* Th3C2NF (R-3m): r2SCAN average volume per atom 18.1 Å³/atom
* MgRuSi (P4/nmm): r2SCAN average volume per atom 16.7 Å³/atom
* HfCeN2 (R-3m): r2SCAN average volume per atom 13.5 Å³/atom
* NiLaAs (P-6m2): PBE average volume per atom 20.8 Å³/atom
* 6R-lead diiodide: r2SCAN+rVV10 average volume per atom 42.6 Å³/atom; vs experiment: volume = 41.84 Å³/atom (diffraction)
* Ga4CoDySi (P4/mmm): r2SCAN average volume per atom 16.6 Å³/atom
* Lu2AsI2 (R-3m): optB86b-vdW average volume per atom 29.5 Å³/atom
* tantalum(V) nitride (Ta3N5) (C2/m): r2SCAN average volume per atom 12.9 Å³/atom; vs experiment: Ta3N5 (Cmcm): volume = 12.73 Å³/atom (diffraction)
* Pb3Pd (Cmce): r2SCAN+rVV10 average volume per atom 25.6 Å³/atom
* CuSrSi (P6_3/mmc): r2SCAN average volume per atom 22.6 Å³/atom
* GaNbN2 (R3m): HSE06+D3 average volume per atom 10.7 Å³/atom
* La5Tl3 (I4/mcm): PBE average volume per atom 33.3 Å³/atom
* Au2Yb (I4/mmm): r2SCAN+rVV10 average volume per atom 20.4 Å³/atom; vs experiment: volume = 19.53 Å³/atom (diffraction)
* Hf5Ge3Si (P6_3/mcm): r2SCAN average volume per atom 18.1 Å³/atom
* rhombohedral perovskite mercury titanate (R-3c): r2SCAN+rVV10 average volume per atom 11.3 Å³/atom
* Zn2EuP2 (P-3m1): r2SCAN average volume per atom 19.7 Å³/atom